Calculated properties

With r2SCAN meta-GGA, we obtain for Al2SnTe (space group I-42d) a shear modulus of 26 GPa and a Young's modulus of 66 GPa. With DFT-LDA, we obtain for HoHfGe (space group P4/nmm) a bulk modulus of 100 GPa. Calculations on BaSiN2 (space group Cmce) with r2SCAN meta-GGA yield a density of 5.27 g/cm³, an energy above competing phases of -133 meV/atom and a cohesive energy of 5.44 eV/atom. Calculations on BaV3O8 (space group P21/m) with r²SCAN+U yield a shear modulus of 33 GPa and a Young's modulus of 86 GPa. With HSE06 hybrid DFT, we obtain for Bi2Si2O7 (space group C2/m) a computed least direct gap of 3.54 eV and a computed band gap with spin-orbit coupling of 3.00 eV. Calculations on MAB phase manganese aluminum boride (space group Cmmm) with r2SCAN meta-GGA yield a volume of 9.6 Å³/atom. Measurements on it find a volume of 9.35 Å³/atom (diffraction). Calculations on the (111) surface plane of LiPd2Sb2 (space group C2/m) with r2SCAN meta-GGA yield a surface energy of 0.41 J/m2. Calculations on Ag2SnTe3 (space group Cc) with r2SCAN meta-GGA yield a volume of 33.6 Å³/atom. With r2SCAN meta-GGA, we obtain for Zr2TcCo (space group Fm-3m) a magnetic moment of 0.00 μB/atom. With derived from HSE06, and from the study of doping limits (r²SCAN+rVV10, against HSE06's band edges), we obtain for MgAs4 (space group P4_12_12) a span between the two doping limits of 2.21 eV. Calculations on Li2OsO4 (space group P-1) with HSE06 hybrid DFT yield a computed least direct gap of 1.94 eV. With DFT (PBEsol), we obtain for Ba3CrO6 (space group R-3) a density of 5.99 g/cm³. With r²SCAN+D4, we obtain for Sb6As2Te3 (space group R-3m) a magnetic moment of 0.00 μB/atom. With r2SCAN meta-GGA, we obtain for the (001) surface of Hf3GaN (space group Cmcm) a surface energy of 2.23 J/m2. Calculations on YSc2Mg2 (space group Cmcm) with DFT (PBEsol) yield a density of 3.10 g/cm³, an energy above competing phases of 27 meV/atom and a states at Fermi level of 1.43 per eV per atom. With r2SCAN meta-GGA, we obtain for ordered BaZr0.75Ti0.25O3 (space group P4/mmm) a magnetic moment of 0.00 μB/atom. With r2SCAN meta-GGA, we obtain for the (30-1) surface of YSc3O6 (space group P21/m) an ionization potential of 6.22 eV. Calculations on SrPb15Zr16O48 (space group Imm2) with HSE06 hybrid DFT yield a magnetic moment of 0.00 μB/atom. Calculations on BaZn(CN2)2 (space group Pbca) with r2SCAN meta-GGA yield a shear modulus of 21 GPa and a Young's modulus of 54 GPa. With r²SCAN, against HSE06's band edges, we obtain for a Na interstitial defect (Na_{i}) in moganite (silica) (space group C2/c) a defect's donor level, below the conduction-band bottom of 1.44 eV and a defect's deepest level, from the nearer band edge of 1.44 eV. With r²SCAN+rVV10, we obtain for CuHgAuSnTe4 (space group I-4) a bulk modulus of 52 GPa. Calculations on the (111) surface plane of L12 ScPt3 (space group Pm-3m) with the study of adsorption in HSE06 (starting from r²SCAN's structures) yield an adsorption energy of CO by HSE06 of -2.012 eV. Calculations on Cs2GaF5 (space group Pnma) with r²SCAN+rVV10 yield a hole self-trapping energy of 1.632 eV and a depth of the self-trapped hole's level of 4.26 eV. Calculations on interstitial Li in Y2MoO6 (space group C2/c) with the study of a defect (r²SCAN, against HSE06's band edges, with one trapped carrier's self-interaction removed) yield a defect's formation energy in mid-gap, under the growth that favours it of 0.34 eV and a mid-gap cost of interstitial Li from its element of -1.77 eV. Calculations on Fe2Ir3 (space group R-3m) with r2SCAN meta-GGA yield a shear modulus of 140 GPa and a Young's modulus of 359 GPa. With r2SCAN meta-GGA, we obtain for the (010) surface plane of Fe2Co3Si (space group Cmmm) an adsorption energy of H2O by r2SCAN of -0.53 eV, an adsorption energy of NH3 by r2SCAN of -0.86 eV and an adsorption energy of H2O less that of NH3 by r2SCAN of 0.328 eV. Calculations on La6Au2N (space group P21/c) with r2SCAN meta-GGA yield a shear modulus of 13 GPa and a Young's modulus of 35 GPa. With HSE06 hybrid DFT, we obtain for wurtzite lithium bromide (space group P6_3mc) a computed band gap of 6.21 eV. In the lab, LiBr (Fm-3m) shows a band gap of 7.9 eV. With r²SCAN+rVV10, we obtain for Ba2Bi3 (space group Immm) a bulk modulus of 37 GPa. Calculations on orthorhombic perovskite strontium plumbate with r²SCAN for the defects, against the other code's G0W0 band edges yield a p-type doping limit above G0W0's valence-band top of 1.22 eV and a n-type doping limit below G0W0's conduction-band bottom of -1.19 eV. Calculations on ScZr3TaC5 (space group R3m) with r2SCAN meta-GGA yield a bulk modulus of 228 GPa. Calculations on the (001) surface plane of ordered In0.5Ga0.5Bi (space group I-42d) with r²SCAN+rVV10 yield a surface energy of 0.55 J/m2.